Computed values

Si2BP in I-42d; AMSET without the carriers' screening of phonons (r2SCAN's bands fitted to HSE06's, with spin-orbit coupling); p-type carrier mobility at 900 K computed with AMSET: 114 cm2/V·s; AMSET-calculated p-type power factor maximized over carrier concentration at 900 K: 93.9 μW/(cm K²); S (AMSET, p = 10¹⁹ cm⁻³, T = 900 K): 468 μV/K; peak p-type ZT at 900 K with an assumed lattice thermal conductivity: 2.41; second-best-axis μ_p at 900 K computed with AMSET: 118 cm2/V·s; polar optical phonon scattering rate of holes in the pure crystal at 900 K: 27.6 per ps
NiTeO3 in R-3; r2SCAN+U; largest local moment: 1.70 μB; net magnetization: 0.00 T; energy advantage of parallel spin alignment over the best alternative arrangement: -9 meV per magnetic atom [lab value: NiTeO3 (Pnma): ordered moment 1.88 μB (for Ni, along b, 2.5 K, neutron powder diffraction)]